First-principles data

Compound & Space group & System & lab value & Theory & Remark & Energy of formation [eV per atom] \\
\hline
N4 Nb2 S1 Se1 Y2 & P3m1, No. 156 & 2 + 2 superlattice & - & PBE & doubtful: it includes the strain energy of another functional's geometry & -1.33 \\
Nb2 S3 Se2 Ta2 Te3 & P3m1, No. 156 & - & - & rVV10 & - & -0.71 \\
LaLuY2O6 & P3m1 & 2 + 2 superlattice & - & PBE & - & -3.50 \\
Ba1 O6 Sr1 Zr2 & P4/mmm, No. 123 & - & - & PBE & - & -3.28 \\
NbWAl10 & P312 & 1 + 1 superlattice & - & PBE & doubtful: it includes the strain energy of another functional's geometry & -0.19 \\
As2 Mo1 P2 W1 & Cm, No. 8 & - & - & PBEsol & - & -0.34 \\
Pd1 Pt1 S1 Se1 Te2 & Pm, No. 6 & 2 + 2 superlattice & - & r2SCAN & doubtful: it includes the strain energy of another functional's geometry & -0.33 \\
Ti2AlC MAX phase & P63/mmc & - & - & PBEsol & - & -0.76 \\
Al2 Ba1 Pt2 Sr1 & Pmm2, No. 25 & 1 + 1 superlattice & - & PET-OMat-S (machine-learned potential) & - & -0.76 \\
As1 Nb2 P3 Ta2 & Pm, No. 6 & 2 + 2 superlattice & - & PBEsol & doubtful: it includes the strain energy of another functional's geometry & -0.96 \\
Ga1 In3 S2 Te2 & P3m1, No. 156 & - & - & PET-OMat-S+D3(BJ) (machine-learned potential) & - & -0.42 \\
Ge3 S2 Se2 Sn1 & Pm, No. 6 & 2 + 2 superlattice & - & PBEsol & - & -0.29 \\
Cd1 Cl1 H1 O1 & P6$_{3}$mc, No. 186 & - & formation enthalpy -1.29 eV/atom (powder, 298 K, observed value from the National Bureau of Standards thermochemical tables) & r2SCAN & - & -1.28 \\
Al4 Ba1 Ca1 Pb2 Si2 & P3m1, No. 156 & 2 + 2 superlattice & - & MACE-MPA-0 (machine-learned potential) & - & -0.16 \\
HfSnGeSiO8 & Cmm2 & 1 + 1 superlattice & - & r2SCAN & - & -2.52 \\
C4 Nb1 Si2 Ta1 & P3m1, No. 156 & 1 + 1 superlattice & - & PBEsol & - & 0.13 \\
H4 Hf1 Ti1 & P4/nmm, No. 129 & 2 + 2 superlattice & - & PBEsol & - & -0.59 \\
hexagonal ferrous telluride & - & - & - & r2SCAN & doubtful: it includes the strain energy of another functional's geometry & 0.17 \\
Cd3ZnS2Se2 & Pm & - & - & PBE & doubtful: it includes the strain energy of another functional's geometry & -0.61 \\
Na2 Nb1 O6 Ta1 & Pmm2, No. 25 & 1 + 1 superlattice & - & PBEsol & - & -2.61 \\
Co1 Ge2 Ni1 Pd2 Si2 & Pm, No. 6 & 2 + 2 superlattice & - & PBE & doubtful: it includes the strain energy of another functional's geometry & -0.37 \\
yttrium orthotantalate & I-4m2, No. 119 & - & YTaO4 (M' monoclinic, P2/c): formation enthalpy -3.571 eV/atom (powder, 298 K, oxide melt solution calorimetry with literature oxide enthalpies) & SevenNet-0 (machine-learned potential) & - & -3.23 \\
Al1 Bi1 Ga1 Sb1 & P3m1, No. 156 & 1 + 1 superlattice & - & PBEsol & - & 0.01 \\
Al2 As1 B2 N2 P1 & P-6m2, No. 187 & 3 + 3 superlattice & - & PBE+D3(BJ) & - & -0.29 \\